Compound, Symmetry, Case, measured, Functional, Remark, Computed band gap [eV]
Nb2Ru intermetallic, P-3m1, -, -, optB88-vdW, -, 0.00
dysprosium manganese silicide (DyMn2Si2), I4/mmm, -, -, PBEsol+DMFT, 4f levels left out, 0.00
1T-platinum disulfide, -, at 1.5 GPa, PtS2 (P-3m1) at ambient pressure: band gap 0.95 eV (layer-type structure), rev-vdW-DF2, -, 0.00
Ca4La4IrRu intermetallic, I4/mmm, -1% biaxial strain in the (001) plane, -, r²SCAN, -, 0.00
lanthanum nitride (LaN2), C2/c, -, -, HISS+SOC, -, 0.00
tantalum molybdenum indium carbide (TaMoInC), P-6m2, -, -, MS0, -, 0.00
ruthenium germanide (RuGe2), C2/m, +0.5% uniaxial strain along [100], -, r²SCAN, -, 0.00
RbBC, P63/mmc, -, -, HSE06, -, 0.66
chalcostibite copper antimony disulfide, -, -, band gap 1.5 eV (approximate), r²SCAN, -, 0.96
TaCoSn intermetallic, F-43m, on the lattice of VCoSn, -, HSE06, -, 1.62
La2Lu3ZrGa4, C222, -, -, PBEsol, -, 0.00
SrAg2GaGe, Imm2, -, -, optB86b-vdW, -, 0.00
barium tantalum niobium oxide (BaTaNbO6), Cm, -, -, DD-RSH-CAM, -, 6.79
NbAsP, C2/m, +2.4% shear strain between [001] and [010], -, HSE06, -, 0.00
aluminum tin oxide (Al2Sn4O11), P-1, -, -, HSE06+D3(BJ), -, 3.90
h-boron nitride, P63/mmc, +4.5% shear strain between [11-20] and [1-100], unstrained BN (P63/mmc): optical gap 5.96 eV (deep-UV photoluminescence), HISS, -, 6.04